Mn5Si3 (P63/mcm): calculated and measured properties

### Band gap
| source | value | notes |
|---|---|---|
| r²SCAN | 0.00 eV | calculated |
| RPBE | 0.00 eV | calculated |
| revTPSS | 0.00 eV | calculated |
| GGA-PBEsol | 0.00 eV | calculated |
| GGA-PBE | 0.00 eV | calculated |
| HSE | 0.00 eV | calculated |
| rev-vdW-DF2 | 0.00 eV | calculated |
| DFT-LDA | 0.00 eV | calculated |
| expt. | 0 eV | metallic, no gap |

### Lattice constant c
| source | value | notes |
|---|---|---|
| r²SCAN | 4.527 Å | calculated |
| GGA-PBEsol | 4.526 Å | calculated |
| expt. | 4.81 Å | hexagonal |
| expt. | 4.802 Å | hexagonal D8_8 |
| expt. | 4.817 Å | 300 K, time-of-flight neutron powder diffraction |
| expt. | 4.814 Å | Mn5Si3 type |

### Lattice constant a
| source | value | notes |
|---|---|---|
| GGA-PBEsol | 6.662 Å | calculated |
| r²SCAN | 6.676 Å | calculated |
| expt. | 6.912 Å | - |
| expt. | 6.91 Å | Mn5Si3 type |
| expt. | 6.898 Å | hexagonal D8_8 |